{"formula": "Mg3RhGa2", "sg": "Immm", "xc": "DFT-PBEsol", "cell volume per atom [Å^3/atom]": 17.7}
{"formula": "WPt", "sg": "Pmma", "xc": "DFT-PBEsol", "cell volume per atom [Å^3/atom]": 15.1}
{"formula": "V2Ru", "sg": "P-3m1", "xc": "SCAN", "cell volume per atom [Å^3/atom]": 13.1}
{"formula": "Ti2SiO6", "sg": "P-31m", "xc": "DFT-PBEsol", "cell volume per atom [Å^3/atom]": 9.2}
{"formula": "Hf2RuPd", "sg": "P4/mmm", "xc": "PET-OMat-S (machine-learned potential)", "cell volume per atom [Å^3/atom]": 17.7}
{"formula": "Mo2Ag2Cu", "sg": "I4mm", "case": "at 8 GPa", "xc": "PET-OMat-S (machine-learned potential)", "cell volume per atom [Å^3/atom]": 14.8}
{"formula": "Ba2STe", "sg": "P4/mmm", "xc": "DFT-HSE06", "cell volume per atom [Å^3/atom]": 38.6}
{"formula": "BaSiP2O8", "sg": "C2/m", "case": "-3% [010] uniaxial strain", "xc": "DFT-PBEsol", "cell volume per atom [Å^3/atom]": 12.4}
{"formula": "Mo3Rh", "sg": "Pm-3n", "xc": "OFR2", "cell volume per atom [Å^3/atom]": 15.0}
{"formula": "Y2BiO2", "sg": "I4/mmm", "case": "+3% [100] uniaxial strain", "xc": "mBEEF", "cell volume per atom [Å^3/atom]": 20.5}
{"formula": "Bi2OS2", "sg": "P4/nmm", "case": "ε_biax = -1.5% in the (110) plane", "xc": "HSE06+D3", "cell volume per atom [Å^3/atom]": 21.0}
{"formula": "SrLaCo", "sg": "Cmcm", "xc": "DFT-PBEsol", "cell volume per atom [Å^3/atom]": 30.6}
{"formula": "1T-Sc2CCl2", "xc": "rVV10", "cell volume per atom [Å^3/atom]": 18.3}
{"formula": "Hf2N2Te", "sg": "Immm", "xc": "MACE-MPA-0 (machine-learned potential)", "cell volume per atom [Å^3/atom]": 18.9}
{"formula": "Cu2InGaSe2Te2", "sg": "C2", "xc": "DFT-PBEsol", "cell volume per atom [Å^3/atom]": 25.4}
{"formula": "Zn2OS", "sg": "I-42d", "case": "ε_biax = -2.4% in the (100) plane", "xc": "BEEF-vdW", "cell volume per atom [Å^3/atom]": 15.8}
{"formula": "Ga2AlAsSe3", "sg": "Cm", "xc": "DFT (LDA)", "cell volume per atom [Å^3/atom]": 23.4}
{"formula": "CdIn2Te2Se2", "sg": "C2", "xc": "PET-OMAD-S (machine-learned potential)", "cell volume per atom [Å^3/atom]": 31.5}
{"formula": "Ca2SnTe3", "sg": "Immm", "case": "+1% [010] uniaxial strain", "xc": "PET-OMAD-S (machine-learned potential)", "cell volume per atom [Å^3/atom]": 31.6}
{"formula": "Nb2VMn3", "sg": "P4/mmm", "case": "ε_biax = +2% in the (110) plane", "xc": "SOGGA", "cell volume per atom [Å^3/atom]": 13.3}
{"formula": "dimolybdenum nitride (Mo2N)", "sg": "P63/mmc", "xc": "DFT-r2SCAN", "cell volume per atom [Å^3/atom]": 12.0, "experimental value": "Mo2N (I41/amd): volume = 11.76 Å³/atom (diffraction)"}
{"formula": "La4Mg3Ga", "sg": "R-3m", "xc": "DFT (LDA)", "cell volume per atom [Å^3/atom]": 27.5}
{"formula": "ordered CdSe0.25Te0.75", "sg": "P4/mmm", "xc": "DFT (LDA)", "cell volume per atom [Å^3/atom]": 24.8}
{"formula": "SrAgAl6", "sg": "P4/mmm", "xc": "PET-OMat-S (machine-learned potential)", "cell volume per atom [Å^3/atom]": 21.0}
{"formula": "Sr2TeBr2", "sg": "R-3m", "xc": "HSE06+D3", "cell volume per atom [Å^3/atom]": 37.7}
{"formula": "As3P", "sg": "P-1", "xc": "HSE06+D3(BJ)", "cell volume per atom [Å^3/atom]": 20.3}
{"formula": "ordered In0.75Al0.25P", "sg": "I-42m", "xc": "DFT-PBEsol", "cell volume per atom [Å^3/atom]": 24.0}
{"formula": "In2Al2SbAs3", "sg": "P-4m2", "case": "+0.75% uniaxial strain along [001]", "xc": "DFT (LDA)", "cell volume per atom [Å^3/atom]": 26.2}
{"formula": "MgCd2PbSSe3", "sg": "Pm", "xc": "r²SCAN+SOC", "cell volume per atom [Å^3/atom]": 28.6}
{"formula": "Sr2ZnO3", "sg": "Immm", "xc": "rigid-ion Morse (force field)", "cell volume per atom [Å^3/atom]": 14.4}
{"formula": "LuIr", "sg": "P63/mmc", "case": "-1.2% [0001] uniaxial strain", "xc": "HSE12s", "cell volume per atom [Å^3/atom]": 21.4, "experimental value": "unstrained LuIr (Pm-3m): volume = 18.50 Å³/atom (diffraction)"}
{"formula": "InGaNAs", "sg": "R3m", "case": "ε_biax = -2% in the (0001) plane", "xc": "r²SCAN+D4", "cell volume per atom [Å^3/atom]": 18.3}